crystal, space group, system, functional, remark, result, observed
As1 B2 N1, P-4m2, at 4 GPa, r2SCAN, doubtful: the gap is so narrow that the bands may be crossed or inverted, theoretical smallest direct gap 0.133 eV, -
BaTa2As2O11, R-3m, -2.4% biaxial strain in the (11-20) plane, CAM-B3LYP, -, theoretical smallest direct gap 7.604 eV, -
BeMg4Se3Te2, Imm2, -, LDA, -, theoretical smallest direct gap 1.854 eV, -
Ag1 Cs1 K1 Sb1, P2_1/m, "-3.6% biaxial strain in the (001) plane, other dimensions held", DD-r2SCANH, -, theoretical smallest direct gap 2.043 eV, -
Al2 Se1 Sn1, I-42d, -, r2SCAN+D3(BJ)-ATM, -, theoretical smallest direct gap 1.463 eV, -
SrZnO2, Pnma, -, DD-r2SCANH, -, theoretical smallest direct gap 5.020 eV, "SrZnO2 (Pnma): band gap 3.95 eV (nanostructure, optical absorption edge)"
MgCd2HgTe4, P-42m, -, HISS, -, theoretical smallest direct gap 1.787 eV, -
Ba3 Hf1 O9 Sn1 Ti1, P3m1, -, mBJ, -, theoretical smallest direct gap 3.890 eV, -
CuCdInS3, Cm, -, LDA, -, theoretical smallest direct gap 0.179 eV, -
Br1 H4 P1, P4/nmm, -, HSE06+D3, -, theoretical smallest direct gap 5.470 eV, -
Ir1 Na1 Te2, P6_3/mmc, +1.5% biaxial strain in the (0001) plane, LDA, -, theoretical smallest direct gap 0.466 eV, -
Ag2 Cl6 Pb1 Sn1, R3, -, PBE0, -, theoretical smallest direct gap 4.849 eV; shear modulus (Hill average) 3.06 GPa; Young's modulus (Hill average) 8.60 GPa; elastic constant C11 24.71 GPa; elastic constant C12 19.24 GPa; elastic constant C13 10.37 GPa, -
Be1 Te4 Zn3, R3m, +4.5% shear strain between [1-100] and [0001], SCAN, -, theoretical smallest direct gap 1.820 eV, -
C2 Hf1 Si1, P3m1, -1% uniaxial strain along [0001], PBEsol+SOC, -, theoretical smallest direct gap 1.372 eV, -
O6 Ta1 V1 Zn1, P1, +3% biaxial strain in the (001) plane, HSE12, -, theoretical smallest direct gap 4.560 eV, -
Hg1 Pb2 S2 Se1, C2/c, -, CAM-B3LYP, -, theoretical smallest direct gap 3.405 eV, -
Cs2K2OCl2, I4/mmm, -, r2SCAN, -, theoretical smallest direct gap 1.659 eV, -
Be1 C1 N2, I-42d, at 3 GPa, GW (G0W0@PBEsol), -, theoretical smallest direct gap 6.705 eV, -
KAsF4, C2, +1.5% biaxial strain in the (001) plane, HISS, -, theoretical smallest direct gap 7.139 eV, -
ScGaN2, R-3m, +0.8% uniaxial strain along [11-20], evGW0@r2SCAN, -, theoretical smallest direct gap 4.234 eV, -
C2 Ge1 Si1, P-4m2, at 8 GPa, HSE06, -, theoretical smallest direct gap 2.674 eV, -
Ba3PbZr2O9, P-3m1, -, LAK, -, theoretical smallest direct gap 3.926 eV, -
Bi1 S2 Te1, C2, -, rMGGAC, -, theoretical smallest direct gap 1.187 eV, -
B1 P1, R-3m, -, HSE06, -, theoretical smallest direct gap 3.349 eV, "B1 P1 (F-43m): smallest direct gap 4.25 eV (film, photo- and electroreflectance)"
Ge1 Si6 Sn3, R3m, -, HSE06, -, theoretical smallest direct gap 0.434 eV, -
O3 Sr2 Zn1, Imm2, on the lattice of Sr2CdO3, r2SCANh, -, theoretical smallest direct gap 3.032 eV, -
La1 Rh1 Te1, F-43m, on the lattice of ScRhTe, r2SCAN+SOC, -, theoretical smallest direct gap 1.085 eV, -
In2PAs, P-4m2, -, PBE0, -, theoretical smallest direct gap 1.499 eV, -
InAl5AsSb5, P3m1, +1.5% biaxial strain in the (11-20) plane, r2SCAN, -, theoretical smallest direct gap 0.687 eV, -
LaFCl2, P63/mmc, -, OFR2, -, theoretical smallest direct gap 4.421 eV, -
K2 Nb1 O6 Ta1, Imm2, -, HISS, -, theoretical smallest direct gap 4.152 eV, -
Al1 Au1 Te4 Zn2, I-42m, -, r2SCAN, -, theoretical smallest direct gap 1.239 eV, -